1. ScCo3B2 (P6/mmm): r2SCAN meta-GGA bulk modulus B_0 230 GPa
2. CrVTeBr3 (Ima2): r2SCAN+U+rVV10 E_f -0.87 eV/atom
3. V3Re (Fm-3m): r2SCAN meta-GGA E_f -0.31 eV/atom
4. LiSrInAs2 (P3m1): r2SCAN meta-GGA magnetization M 0.00 Bohr magnetons per atom
5. chalcopyrite MgSnP2: GGA-PBEsol PBEsol orientation-averaged coefficient of linear thermal expansion α at room temperature in the full quasiharmonic approximation 4.1 ×10⁻⁶ K⁻¹, PBEsol thermal expansion mode cancellation ratio −α_neg/α_pos at room temperature 40 %
6. BeSbF5 (P-1): r2SCAN+rVV10 volume per atom 13.2 Å3/atom
7. TiVCN (P4/mmm): r2SCAN meta-GGA calculated electronic band gap 0.00 eV
8. TiMn6Ir6 (Cmmm): r2SCAN meta-GGA calculated density 13.85 g cm⁻³, decomposition energy (negative if stable) 63 meV atom⁻¹, atomization energy per atom 5.63 eV/atom, total density of states (TDOS) at E_F 0.45 per eV per atom
9. NaMgAs (P4/nmm): r2SCANh volume per atom 22.8 Å3/atom [measured: volume = 23.26 Å³/atom (diffraction)]
10. LiMgAlF6 (P312): HSE06 hybrid DFT calculated direct band gap 10.20 eV, calculated density 3.28 g cm⁻³
11. spinel CuCr2Se4: r2SCAN+rVV10 calculated density 5.83 g cm⁻³, decomposition energy (negative if stable) -52 meV atom⁻¹, atomization energy per atom 3.91 eV/atom, total density of states (TDOS) at E_F 0.33 per eV per atom [measured: density = 5.818 g/cm³ (spinel, ceramic, X-ray density)]
12. K2AuSb (Cmcm): HSEsol calculated direct band gap 1.50 eV, calculated band gap with SOC 1.30 eV, calculated density 4.98 g cm⁻³, decomposition energy (negative if stable) -40 meV atom⁻¹